First-principles data

compound & space group & theory & V/N [Å3/atom] & lab value \\
\hline
triclinic Ag8Au2Te5Br30 & P-1 & r²SCAN & 32.1 & - \\
cubic CaCdIn4Se4S4 & F-43m & r2SCAN+rVV10 & 25.6 & - \\
tetragonal ScTi2W2NiCu3 & I4mm & r²SCAN & 14.4 & - \\
monoclinic bismuth rhenium oxide (BiRe2O6) & C2/c & r2SCAN+rVV10 & 12.0 & - \\
orthorhombic strontium bismuth telluride (Sr5Bi2Te2) & Cmcm & r2SCAN+rVV10 & 40.3 & - \\
triclinic Lu7YInAl7O24 & P-1 & PBE0 & 10.4 & - \\
schafarzikite-type zinc antimonite & - & r2SCAN+rVV10 & 15.3 & volume 15.28 Å³/atom (diffraction) \\
monoclinic LaScCCl2 & P21/m & r²SCAN & 22.6 & - \\
rock-salt tin(II) sulfide & Fm-3m & r2SCAN+rVV10 & 24.3 & volume 24.39 Å³/atom (diffraction) \\
ScV7O19 & R-3 & r²SCAN & 21.6 & - \\
rhombohedral Ba7Zr(BO3)6 & R-3 & r2SCAN+rVV10 & 14.8 & - \\
rhombohedral boron monosulfide & R3m & HSE06+D3 & 13.2 & - \\